At the MACE-MPA-0 (machine-learned potential) level, orthorhombic TaCoIr (Pmma, #51) shows an enthalpy of formation of -0.4 eV atom⁻¹.

At the AM05 level, CdCrRh2 (P4/mmm) shows a computed E_gap of 0.0 eV.

At the SevenNet-l3i5 (machine-learned potential) level, hexagonal TaNiGa (P-62m, #189) (remark: doubtful: it relaxed to a cell whose proportions differ from the given one's by over 8%) shows a Voigt–Reuss–Hill shear modulus of 36.77 GPa, an aggregate Young's modulus Y (VRH) of 103.5 GPa, a second-order elastic constant C11 of 208.9 GPa, a second-order elastic constant C12 of 160.3 GPa, a second-order elastic constant C13 of 181.8 GPa and a second-order elastic constant C33 of 245.3 GPa.

According to PET-OMat-S (machine-learned potential), tetragonal CrFe2Ni5 (I4/mmm, #139) has a second-order elastic constant C44 of 129.7 GPa, a ν (Hill average) of 0.272, an aggregate compressional wave velocity V_P of 5.896 km/s, an isotropic aggregate V_S of 3.302 km/s and a θ_D from the mean sound velocity of 489.3 K.

According to HSE06+D3, orthorhombic SeO2 (P2_12_12_1, #19) (3 GPa) has a unit-cell edge length a of 4.195 angstrom, a cell parameter along the b axis of 4.863 angstrom, a lattice constant c of 7.897 angstrom, a volumetric mass density of 4.575 g/cm^3, a mean NN distance of 1.673 angstrom and a minimum distance from O to its nearest neighbors of 1.622 angstrom. In experiments on SeO2 (selenolite, tetragonal, P42/mbc) at ambient pressure, the density is 4.161 g/cm³ (299 K, X-ray diffraction).

At the r2SCAN level, bct Sn (I4/mmm, #139) (remark: doubtful: two programs disagree under PBEsol) shows a lattice constant c of 4.358 angstrom. Experimentally, it has a = 3.182, c = 5.831 Å (diffraction).

At the mBEEF level, rhombohedral SrSn2Sb2 (R-3m, #166) shows a volume per atom of 32 A^3/atom.

At the PBEsol level, V2CrTi (P4/mmm) shows a second-order elastic constant C13 of 140.0 GPa, a second-order elastic constant C33 of 270.6 GPa, a second-order elastic constant C44 of 20.45 GPa, a ν (Hill average) of 0.407, an aggregate compressional wave velocity V_P of 6.075 km/s and an isotropic aggregate V_S of 2.411 km/s.